- ScCrRh6C (No. 216): GGA-PBE V/N 13.7 A^3/atom
- SrThTe2 (No. 194): HSEsol computed energy band gap 0.00 eV
- Sr2HfZrO6 (No. 225): r²SCAN V/N 14.1 A^3/atom
- LaMg3P3 (No. 194): r²SCAN magnetic moment 0.00 μB per atom
- ZnN2H4Te (No. 4): GGA-PBE magnetic moment 0.00 μB per atom
- U2ScSb3As2 (No. 139): r2SCAN+rVV10 largest atomic magnetic moment 2.17 Bohr magnetons, spontaneous magnetization 0.00 T, magnitude of the spin polarization at the Fermi level 0.0 %, energy advantage of parallel spin alignment over the best alternative arrangement -85 meV per magnetic atom
- SrMo2O2(P2O7)2 (No. 14): r2SCAN+U largest atomic magnetic moment 0.44 Bohr magnetons, spontaneous magnetization 0.00 T, energy advantage of parallel spin alignment over the best alternative arrangement -4 meV per magnetic atom
- CsV2O5 (No. 85): r2SCAN+U V/N 20.4 A^3/atom [measured: CsV2O5 (P21/c): volume = 16.89 Å³/atom (diffraction)]
- V2CoB2 (No. 127): r²SCAN largest atomic magnetic moment 1.42 Bohr magnetons, spontaneous magnetization 0.60 T, magnitude of the spin polarization at the Fermi level 12 %, energy advantage of parallel spin alignment over the best alternative arrangement 85 meV per magnetic atom
- ZnBeO2 (No. 33): GGA-PBE shear modulus 82 GPa, E-modulus 211 GPa
- AgMnF5 (No. 15): r²SCAN V/N 13.9 A^3/atom
- BaAu2S2 (No. 141): GGA-PBE ρ_calc 7.12 g/cm^3, energy relative to competing phases -60 meV atom⁻¹, atomisation energy per atom 3.79 eV/atom
- MnSeS (No. 216): r2SCAN+rVV10 ρ_calc 4.71 g/cm^3, energy relative to competing phases 1 meV atom⁻¹, atomisation energy per atom 3.82 eV/atom
- spinel nickel chromite (No. 227): r²SCAN ρ_calc 5.25 g/cm^3, energy relative to competing phases 29 meV atom⁻¹, atomisation energy per atom 5.33 eV/atom [measured: density = 5.27 g/cm³ (spinel)]
- CsBa2CrTe4 (No. 20): r²SCAN ρ_calc 5.00 g/cm^3, energy relative to competing phases 164 meV atom⁻¹, atomisation energy per atom 3.46 eV/atom
- TlBiSe2 (R-3m): HSE computed min. direct gap 0.65 eV, ρ_calc 7.84 g/cm^3, energy relative to competing phases -66 meV atom⁻¹